Simulation summary

Compound; Space group; System; Functional; Remark; Result; measured
Ga3Pt; Pm-3n; -; DFT (LDA); -; average DOS within approximately ±0.2 eV of the Fermi level 0.380 states/eV per atom; -
Ag; Fm-3m; at 10 GPa; DFT (PBEsol); -; "average DOS within approximately ±0.2 eV of the Fermi level 0.251 states/eV per atom; average electron speed at the Fermi level 14.52 10⁵ m/s; intraband plasma frequency ω_p (isotropic average) 9.477 eV; orientation-averaged ρλ product 8.023 10⁻¹⁶ Ω m²"; Ag (Fm-3m) at ambient pressure: plasma energy = 8.9 eV (Drude fit to optical data)
Lu; P6_3/mmc, no. 194; -; DFT (PBE); -; "average DOS within approximately ±0.2 eV of the Fermi level 1.729 states/eV per atom; average electron speed at the Fermi level 2.909 10⁵ m/s"; -
B2 RuAl; Pm-3m; +2.4% biaxial strain in the (001) plane; DFT (PBEsol); -; "average DOS within approximately ±0.2 eV of the Fermi level 0.801 states/eV per atom; average electron speed at the Fermi level 5.482 10⁵ m/s; intraband plasma frequency ω_p (isotropic average) 7.715 eV; free-carrier plasma energy in the ab plane 7.688 eV; ħω_p,c 7.769 eV; orientation-averaged ρλ product 5.648 10⁻¹⁶ Ω m²"; -
TiMo3; P2/m, no. 10; -; DFT (LDA); -; "average DOS within approximately ±0.2 eV of the Fermi level 0.760 states/eV per atom; average electron speed at the Fermi level 4.888 10⁵ m/s"; -
Hf2ZrTaN4; I-4m2, no. 119; -; WC; -; average DOS within approximately ±0.2 eV of the Fermi level 0.346 states/eV per atom; -
rock salt ScS; Fm-3m, no. 225; -; RPBE; -; "average DOS within approximately ±0.2 eV of the Fermi level 0.568 states/eV per atom; average electron speed at the Fermi level 6.901 10⁵ m/s; intraband plasma frequency ω_p (isotropic average) 6.359 eV; orientation-averaged ρλ product 8.898 10⁻¹⁶ Ω m²"; -
SnSb; I4mm, no. 107; -; DFT (PBE); -; "average DOS within approximately ±0.2 eV of the Fermi level 0.363 states/eV per atom; average electron speed at the Fermi level 11.83 10⁵ m/s; intraband plasma frequency ω_p (isotropic average) 6.785 eV; free-carrier plasma energy in the ab plane 8.084 eV; ħω_p,c 2.720 eV; orientation-averaged ρλ product 13.62 10⁻¹⁶ Ω m²"; -
LaPt5; P6/mmm, no. 191; -; DFT (PBE); -; average DOS within approximately ±0.2 eV of the Fermi level 0.744 states/eV per atom; -
HfRh3; Pm-3m; -3.6% biaxial strain in the (001) plane; DFT (r2SCAN); -; "average DOS within approximately ±0.2 eV of the Fermi level 0.817 states/eV per atom; average electron speed at the Fermi level 4.660 10⁵ m/s; intraband plasma frequency ω_p (isotropic average) 6.271 eV; free-carrier plasma energy in the ab plane 6.381 eV; ħω_p,c 6.044 eV; orientation-averaged ρλ product 7.036 10⁻¹⁶ Ω m²"; -
ZrVC2; P4/mmm, no. 123; -; DFT (LDA); -; "average DOS within approximately ±0.2 eV of the Fermi level 0.472 states/eV per atom; average electron speed at the Fermi level 4.003 10⁵ m/s"; -
Ga2CS; P6_3/mmc, no. 194; -; LDA (VWN); -; average DOS within approximately ±0.2 eV of the Fermi level 0.189 states/eV per atom; -
B1 LaSb; -; -; MS2; -; average DOS within approximately ±0.2 eV of the Fermi level 0.136 states/eV per atom; -
TiVGe2; P4/mmm, no. 123; -; DFT (PBEsol); -; "average DOS within approximately ±0.2 eV of the Fermi level 0.844 states/eV per atom; average electron speed at the Fermi level 2.473 10⁵ m/s; elastic stiffness constant C11 170.2 GPa; elastic stiffness constant C12 174.1 GPa; elastic stiffness constant C13 46.27 GPa; elastic stiffness constant C33 300.7 GPa"; -
WNbC2; P-6m2, no. 187; on the lattice of TaNbC2; DFT (PBE); -; "average DOS within approximately ±0.2 eV of the Fermi level 0.528 states/eV per atom; average electron speed at the Fermi level 3.539 10⁵ m/s"; -
VZr2CN2; P3m1, no. 156; on the lattice of HfZr2CN2; DFT (r2SCAN); -; average DOS within approximately ±0.2 eV of the Fermi level 0.459 states/eV per atom; -
Ta2Si; I4/mcm, no. 140; -; DFT (PBE); -; average DOS within approximately ±0.2 eV of the Fermi level 0.554 states/eV per atom; -
LaNi2P2; I4/mmm, no. 139; -; DFT (PBE); -; average DOS within approximately ±0.2 eV of the Fermi level 0.396 states/eV per atom; -
AuSn3; Pm-3m, no. 221; on the lattice of AuCu3; DFT (PBEsol); -; "average DOS within approximately ±0.2 eV of the Fermi level 0.299 states/eV per atom; average electron speed at the Fermi level 12.44 10⁵ m/s"; -
alpha-Zr; P6_3/mmc, no. 194; -; DFT (PBE); -; average DOS within approximately ±0.2 eV of the Fermi level 1.020 states/eV per atom; -
CsCl-type OsSi; -; -; revPBE; doubtful; average DOS within approximately ±0.2 eV of the Fermi level 0.157 states/eV per atom; -
Hf2TiN3; P-3m1; -; DFT (PBEsol); -; "average DOS within approximately ±0.2 eV of the Fermi level 0.331 states/eV per atom; intraband plasma frequency ω_p (isotropic average) 7.294 eV; free-carrier plasma energy in the ab plane 7.314 eV; ħω_p,c 7.255 eV; orientation-averaged ρλ product 7.760 10⁻¹⁶ Ω m²; ab-plane ρ × λ 7.417 10⁻¹⁶ Ω m²"; -
rock salt TiN; -; -; WC; -; "average DOS within approximately ±0.2 eV of the Fermi level 0.406 states/eV per atom; average electron speed at the Fermi level 7.241 10⁵ m/s"; -
fcc Ir; Fm-3m; -; DFT (r2SCAN); -; "average DOS within approximately ±0.2 eV of the Fermi level 0.880 states/eV per atom; average electron speed at the Fermi level 8.147 10⁵ m/s"; -
RuAlN2; P-4m2, no. 115; -; DFT (r2SCAN); -; "average DOS within approximately ±0.2 eV of the Fermi level 0.576 states/eV per atom; average electron speed at the Fermi level 2.779 10⁵ m/s; spin polarisation in the vicinity of the Fermi level -67.89 %; maximum spin magnetic moment on a single atom 0.523 μ_B"; -
PtCd; P4/mmm; -; MS2; -; "average DOS within approximately ±0.2 eV of the Fermi level 0.273 states/eV per atom; average electron speed at the Fermi level 10.51 10⁵ m/s"; -
TiRhCoAl; P4mm, no. 99; -; DFT (r2SCAN); -; "average DOS within approximately ±0.2 eV of the Fermi level 0.584 states/eV per atom; average electron speed at the Fermi level 2.890 10⁵ m/s; intraband plasma frequency ω_p (isotropic average) 3.389 eV; free-carrier plasma energy in the ab plane 3.878 eV; ħω_p,c 2.092 eV; orientation-averaged ρλ product 14.42 10⁻¹⁶ Ω m²"; -
B2 LuMg; Pm-3m; -; DFT (PBE); -; "average DOS within approximately ±0.2 eV of the Fermi level 1.069 states/eV per atom; average electron speed at the Fermi level 4.040 10⁵ m/s"; -
Y2C; R-3m, no. 166; at 4.5 GPa; DFT (PBEsol); -; "average DOS within approximately ±0.2 eV of the Fermi level 0.921 states/eV per atom; average electron speed at the Fermi level 2.343 10⁵ m/s; intraband plasma frequency ω_p (isotropic average) 2.810 eV; free-carrier plasma energy in the ab plane 3.090 eV; ħω_p,c 2.143 eV; orientation-averaged ρλ product 16.16 10⁻¹⁶ Ω m²"; -
InAuPdSn; P3m1, no. 156; -; DFT (PBEsol); -; "average DOS within approximately ±0.2 eV of the Fermi level 0.503 states/eV per atom; average electron speed at the Fermi level 7.984 10⁵ m/s; intraband plasma frequency ω_p (isotropic average) 7.112 eV; free-carrier plasma energy in the ab plane 7.737 eV; ħω_p,c 5.660 eV; orientation-averaged ρλ product 9.445 10⁻¹⁶ Ω m²"; -
hcp Cd; P6_3/mmc, no. 194; -; DFT (PBEsol); -; "average DOS within approximately ±0.2 eV of the Fermi level 0.221 states/eV per atom; average electron speed at the Fermi level 13.49 10⁵ m/s; intraband plasma frequency ω_p (isotropic average) 8.045 eV; free-carrier plasma energy in the ab plane 7.692 eV; ħω_p,c 8.708 eV; orientation-averaged ρλ product 11.78 10⁻¹⁶ Ω m²"; -
rock-salt SiC; Fm-3m; -; DFT (r2SCAN); -; "average DOS within approximately ±0.2 eV of the Fermi level 0.106 states/eV per atom; energy per atom referenced to form 1 in space group P63mc 838.9 meV per atom"; -